First-principles data

Sb substituting for Se (Sb_{Se}) in GeSSe (Cc) (8.33% Sb substitution) was studied in PBEsol, where its lattice constant a equals 7.954 Å, its lattice constant b equals 7.984 Å, its lattice constant c equals 6.069 Å, its mean distance from the doped site to its 2 nearest neighbours equals 2.646 Å and its change in volume per atom equals -0.222 %.

The neutral Li interstitial (Li_{i}) in ordered Ga1.5Al0.5O3 (Cm) (30-atom supercell, referenced to the pure elements) was studied in MACE-MPA-0+D3(BJ) (machine-learned potential), where its formation energy equals -0.54 eV.

baddeleyite-type hafnium dioxide was studied in r2SCAN, where its lattice constant a equals 5.092 Å, its lattice constant b equals 5.159 Å and its lattice constant c equals 5.269 Å. Experimentally, HfO2 (P21/c) has a = 5.117, b = 5.175, c = 5.291 Å (on the paper's own axes).

Within vdW-DF-cx, a neutral Sr-site vacancy (V_{Sr}) in MgCu2-type Al2Sr (supercell size: 48 atoms) (remark: doubtful: the average over energy may be far from the value at the Fermi level itself, and can even change the other way) is found to have a density of states within about 0.4 eV of the Fermi level of 0.553 states/eV per atom.

Within r2SCAN, Cl substituting for N (Cl_{N}) in MoN3W2 (R32) (substituted fraction x = 1/12) is found to have a substitution energy of 4.48 eV.

The (1 0 0) surface plane of GeSiSn (Ima2) (H-terminated 6.2 Å slab) was studied in PBE, where its theoretical smallest direct gap equals 1.241 eV.

GeNiPtSi (Pmn21) was studied in PBEsol, where its formation energy equals -0.54 eV/atom.

Within PBEsol, AsGa2InP2 (Imm2) is found to have a lowest optical phonon at the zone centre (negative if imaginary) of 61.11 cm⁻¹.

Within mBJ, a neutral Al-site vacancy (V_{Al}) (4-fold site) in Al2NP (P3m1) (supercell size: 36 atoms) (remark: doubtful) is found to have a net spin moment of the cell of 1 μB.

Within HSE06, a two-dimensional (2D) nanosheet of BiSbSe3 (R3m) (1 layer thick) (remark: doubtful) is found to have an electron affinity of 4.87 eV.

Se substituting for As in InAlPAs (P3m1) (under +1% of biaxial strain in the (0001) plane (on the ordered crystal's own axes), 11.1% Se) was studied in WC, where its theoretical widest gap near the Fermi level equals 1.036 eV and its theoretical gap between filled and empty levels equals 0.000 eV.

Within PBE, a (0001) slab of tellurium (Te) (t ≈ 8 Å, outermost Te atoms replaced with S) is found to have a theoretical band gap of 0.00 eV.

Within PBEsol, the (0 1 0) surface plane of α-bismuth trioxide (P21/c) (film thickness 8.1 Å) is found to have a surface energy of 0.36 J/m2.

Within r2SCAN, a (100) slab of GeSiW (t ≈ 8 Å, outermost Ge atoms replaced with Pt) is found to have a theoretical band gap of 0.00 eV.

The (0 1 0) surface plane of ordered Mg0.5Cd0.25Zn0.25O (Amm2) (film thickness 16.0 Å) was studied in PBE+D3, where its theoretical band gap equals 0.97 eV.

HfO8Si2Sn (Imm2) was studied in r2SCAN (remark: doubtful: the cell and its end members may not have kept one structure), where its energy of mixing from SnSi3O8 and SnHf3O8 in the Immm structure equals 73.83 meV/atom.

The (1 0 0) surface plane of O4TaV (Cmmm) (film thickness 13.1 Å) was studied in PBEsol, where its surface energy equals 0.99 J/m2.

GaSSb3Se3Te2 (Cm) was studied in rev-vdW-DF2, where its theoretical band gap equals 0.18 eV.

The (001) surface of MnGa (P213) (9.4 Å film) was studied in PET-OMat-S (machine-learned potential), where its surface energy equals 1.18 J/m2.

Within WC, the (11-20) surface of GaBP2 (P3m1) (8.8 Å film) (remark: doubtful: it includes the strain energy of another functional's geometry) is found to have a surface energy of 0.63 J/m2.

Ca2Mg2CdCuS6 (P31m) was studied in PET-OMat-S (machine-learned potential), where its formation energy equals -1.13 eV/atom.

Within MS2, the (0 1 0) surface plane of GeSi3TaW (Amm2) (film thickness 6.9 Å) is found to have a work function of 4.33 eV.

Within PBE, the (1 0 0) surface plane of Z phase (CrNNb) (film thickness 6.0 Å) (remark: doubtful) is found to have a surface energy of 3.01 J/m2.

Within r2SCAN+D3(BJ), a neutral H vacancy in Mg3NH3 (Pm-3m) (56-atom cell) is found to have a largest spin moment on one atom of 0.028 μB.

A two-dimensional (2D) nanosheet of ordered PtSTe0.25Se0.75 was studied in LDA (remark: doubtful), where its ionization energy equals 6.44 eV.

A two-dimensional (2D) nanosheet of BiSbSeTe2 (R3m) (1 layer thick) was studied in revPBE+D3(BJ) (remark: doubtful), where its ionization energy equals 5.01 eV.

Within PBE, AgAl2Cu2 (R3m) is found to have a lattice constant a of 2.828 Å and a lattice constant c of 31.84 Å.

Within PET-OMAD-S+D3(BJ) (machine-learned potential), Hf2S3Se3Zr (Cm) is found to have a bulk modulus of 45 GPa.

Au substituting for Cd (Au_{Cd}) in CdF6Pt (R-3) (substituted fraction x = 1/4) was studied in PBEsol, where its theoretical widest gap near the Fermi level equals 1.426 eV and its theoretical gap between filled and empty levels equals 0.000 eV.

The (1 0 0) surface plane of As2CaCoNi (I-4m2) (film thickness 8.0 Å) was studied in PET-OMat-S (machine-learned potential), where its surface energy equals 0.84 J/m2.

ordered Ga0.75Al0.25As (Cm) was studied in PET-OMat-S (machine-learned potential), where its volume equals 23.7 Å³/atom.

A neutral Si-site vacancy (V_{Si}) (site 8 of 9) in CSi3 (P3m1) (supercell size: 36 atoms) was studied in GFN1-xTB (tight binding), where its density of states within about 0.4 eV of the Fermi level equals 0.204 states/eV per atom.